First-principles data

At the GGA-PBE level, tetragonal Fe2 Ni9 Pt1 (P4/mmm) shows an electronic density of states near the Fermi level (within about 0.4 eV) of 1.020 states/eV per atom, an electron spin polarization in an energy window around EF of -49.29 % and a highest spin moment of any atom of 2.823 Bohr magnetons.

According to MACE-MPA-0+D3(BJ) (machine-learned potential), cubic BST 50/50 (Fm-3m) has a polycrystalline longitudinal sound velocity of 7.743 km/s, a S-wave velocity of the polycrystalline material of 4.526 km/s and a Debye temperature from elastic wave velocities of 644.5 K.

At the GGA-PBEsol level, a 2D form of Sn1 Te2 Zn1 shows a harmonic mean of the directional hole effective masses of 0.182 mₑ.

According to LDA, ZrSiTe (P4/nmm) (-0.5% biaxial strain in the (100) plane) has a lowest ω_opt(Γ) (< 0 if imaginary) of 90.01 1/cm.

At the GGA-PBEsol level, monoclinic Lu1 O9 Ta3 (P21/m) (-1.5% biaxial strain in the (100) plane) shows a strain energy of 5.713 meV per atom and an average in-plane normal stress (+ tensile, − compressive) of -4.787 GPa.

When unstrained SiO2 (β-quartz, P6222) is measured, a = 5.01, c = 5.446 Å and the density is 2.53 g/cm³. At the GGA-PBEsol level, hexagonal silicon dioxide (P6222) (-2.4% biaxial strain in the (10-10) plane) shows a c lattice constant of 5.454 angstrom, a density ρ of 2.429 g/cc, an average nearest-neighbor distance of 1.616 angstrom, a minimum first-shell coordination distance d_min of Si of 1.612 angstrom, a longest Si–neighbour distance in the first coordination sphere of 1.620 angstrom and a (10-10) out-of-plane strain of 2.523 %.

According to r²SCAN+SOC, C15 ZrZn2 (Fd-3m) has a density of states at the Fermi level of 1.530 states/eV per atom.

According to LDA, hexagonal Cu1 Sn1 (P6/mmm) has an electronic density of states near the Fermi level (within about 0.2 eV) of 0.381 states/eV per atom.

According to GGA-PBE, a 2D form of aluminium nitride (+1.6% biaxial strain in its plane) has an average nearest-neighbor distance of 1.839 angstrom, a thickness between the outermost atoms of 0.000 angstrom, a minimum first-shell coordination distance d_min of Al of 1.839 angstrom and a longest Al–neighbour distance in the first coordination sphere of 1.839 angstrom.

At the HSEsol level, tetragonal Hf1 O6 Sn2 Zr1 (P4/mmm) (on the lattice of Pb2HfZrO6) shows a calculated min. direct gap of 2.630 eV.

According to PBE+U, orthorhombic Cd1 Fe1 O4 V1 (Pnma) has a V/N of 11.1 Å3/atom.

At the MACE-MPA-0 (machine-learned potential) level, Mg4SSe2Te (P3m1) shows a lowest ω_opt(Γ) (< 0 if imaginary) of 22.52 1/cm.

At the SCAN level, hexagonal Nb1 Ti9 (P-6m2) (remark: doubtful: it includes the strain energy of another functional's geometry) shows a formation energy per atom of 0.03 eV atom⁻¹.

According to GGA-PBEsol, hexagonal P8 Si3 Zr3 (P-6) (at 15 GPa) has a relative change in volume ΔV/V0 of -14.63 %.

In the lab, Cu (Fm-3m) shows a volume of 11.60 Å³/atom (diffraction). At the GGA-PBEsol level, copper shows a V/N of 11.3 Å3/atom.

At the r²SCAN level, tetragonal Cu1 O2 Sr1 (P4/mmm) (on the lattice of CaCuO2) shows an electronic density of states near the Fermi level (within about 0.2 eV) of 0.167 states/eV per atom and a Fermi-surface average of vF of 7.013 10⁵ m/s.

At the GGA-PBE level, orthorhombic O4 Sn1 Te1 (Cmmm) shows a harmonic mean of the directional hole effective masses of 0.614 mₑ.

Measurements on unstrained SiC (4H, P63mc) find a static permittivity of 10. According to GGA-PBEsol, 8H-carborundum (+1% biaxial strain in the (0001) plane) has a static dielectric constant of 10.7.

According to PBE+D3(BJ), TaMo2ReS8 (P-6m2) has a formation energy per atom of -0.88 eV atom⁻¹.

In the lab, Nb2O5 (orthorhombic T-phase, Pbam) shows a band gap of 3.42 eV (powder, UV-vis spectroscopy). According to HSE06@PBE, monoclinic niobia (P2/m) has a calculated min. direct gap of 4.327 eV.

At the GGA-PBE level, B2 VMn shows an electronic density of states near the Fermi level (within about 0.2 eV) of 0.362 states/eV per atom, a Fermi-surface average of vF of 4.943 10⁵ m/s, a Drude ħω_p (rms average over x, y and z) of 4.706 eV and a ρ0λ averaged over transport directions of 13.44 10⁻¹⁶ Ω m².

According to r²SCAN, trigonal S1 Se1 W1 (P-3m1) has an electron effective mass of 0.66 mₑ.

According to HSE03, ZrTi3N4Cl4 (Cmm2) has a calculated energy band gap of 1.61 eV.

According to BLYP, CoZnTe2 (P-4m2) (+3% biaxial strain in the (001) plane) has a magnetization M of 0.00 μB/atom.

According to PBE+D3(BJ), trigonal Al2 O6 Sn1 Zn1 (P-3m1) (+1% biaxial strain in the (0001) plane) has a calculated energy band gap of 0.00 eV.

At the HSEsol level, MnPBr (Pca21) (spins alternating (001) planes) shows a magnetization M of 0.00 μB/atom.

According to rev-vdW-DF2, W2Se3Te (P3m1) (-3% uniaxial strain along [11-20]) (remark: doubtful) has a harmonic mean of the directional hole effective masses of 1.206 mₑ.

According to GLLB-SC, orthorhombic Al1 As3 Ga2 (Imm2) (+2% biaxial strain in the (001) plane, other dimensions held) has an electron effective mass of 0.07 mₑ.

According to GGA-PBEsol, rhombohedral Ge2 N4 Sn1 (R3m) (+1.2% shear strain between [1-100] and [11-20]) has an average nearest-neighbor distance of 1.979 angstrom, a minimum first-shell coordination distance d_min of N of 1.917 angstrom and a longest N–neighbour distance in the first coordination sphere of 2.140 angstrom.

According to r²SCAN, Mg2CdZn5O8 (Cm) (+1% biaxial strain in the (001) plane, other dimensions held) has a harmonic mean of the directional hole effective masses of 0.855 mₑ, a strain energy of 2.125 meV per atom and an average in-plane normal stress (+ tensile, − compressive) of 2.838 GPa.

According to PBE+D3(BJ), trigonal S4 Sn1 V1 (P3m1) has a V/N of 19.8 Å3/atom.

According to HSE, monoclinic Cd2 Mo1 O8 W1 (P2) (+2.4% uniaxial strain along [001]) has a calculated min. direct gap of 3.883 eV.